{"compound": "hexagonal RbLiSO₄ (lithium rubidium sulfate)", "space_group": "P6₃, #173", "method": "MACE-MPA-0 (machine-learned potential)", "mean atomic volume [Å^3/atom]": 15.8, "expt.": "RbLiSO4 (P21/c): volume = 15.06 Å³/atom (diffraction)"}
{"compound": "tetragonal ordered Sc₀.₅Al₀.₅N", "space_group": "P4̄m2, #115", "method": "PW91", "mean atomic volume [Å^3/atom]": 12.6}
{"compound": "wurtzite magnesium telluride", "system": "(0001) plane strained biaxially by -1.5%", "method": "MACE-MPA-0+D3(BJ) (machine-learned potential)", "mean atomic volume [Å^3/atom]": 32.5, "expt.": "unstrained MgTe (P63mc): volume = 32.42 Å³/atom (diffraction)"}
{"compound": "tetragonal CrN (chromium nitride)", "space_group": "I4/mmm, #139", "system": "(001) plane strained biaxially by -1.2%", "method": "DFT (PBE)", "mean atomic volume [Å^3/atom]": 8.7, "expt.": "unstrained CrN (Fm-3m): volume = 8.92 Å³/atom (diffraction)"}